| crystal | symmetry | case | expt. | functional | result |
|---|---|---|---|---|---|
| HgPbSe2 | P-4m2 | +3% biaxial strain in the (110) plane, other dimensions held | - | HSE06 hybrid DFT | theoretical smallest direct gap 1.276 eV; energy relative to the unstrained cell 15.53 meV/atom; mean in-plane stress, positive in tension 2.254 GPa |
| Pb2CdSn2S5 | R-3m | -0.75% biaxial strain in the (0001) plane | - | r2SCANh | theoretical smallest direct gap 0.809 eV; energy relative to the unstrained cell 0.822 meV/atom; mean in-plane stress, positive in tension -0.722 GPa |
| beta-cristobalite silica | I4̄2d | - | SiO2 (P42/mnm): optical gap = 8.75 eV (single crystal, 290 K, optical absorption threshold) | MS2 | theoretical smallest direct gap 6.250 eV |
| ScGa₂AlN₄ | I4̄ | - | - | DFT (PBEsol) | theoretical smallest direct gap 3.141 eV |
| AlScN₂ | C2/m | -3% biaxial strain in the (100) plane | - | HSE06 hybrid DFT | theoretical smallest direct gap 2.215 eV |
| FrInO₂ | I4̄2d | +2% uniaxial strain along [100], other dimensions held | - | HSE06 hybrid DFT | theoretical smallest direct gap 3.008 eV |
| cesium nitrate | Pmmn | +2% biaxial strain in the (100) plane, other dimensions held | - | r2SCAN0 | theoretical smallest direct gap 6.344 eV |
| Cs₂LaBiSe₄ | P2/m | - | - | PBEsol+D3(BJ) | theoretical smallest direct gap 1.976 eV |
| Sr2ScSbO6 | I4/m | -0.8% biaxial strain in the (110) plane | - | DD-r2SCANH | theoretical smallest direct gap 7.003 eV |
| Cd₃Zn₃Se₂Te₄ | Cm | on the lattice of Cd3Zn3S2Te4 | - | HSE06 hybrid DFT | theoretical smallest direct gap 1.293 eV |
| MgHg₂Zn₃S₆ | P3m1 | at 0.5 GPa | - | HSE06 hybrid DFT | theoretical smallest direct gap 1.858 eV |
| BaSrAg₂S₂Se | Cm | at 1 GPa | - | HSE12 | theoretical smallest direct gap 2.296 eV |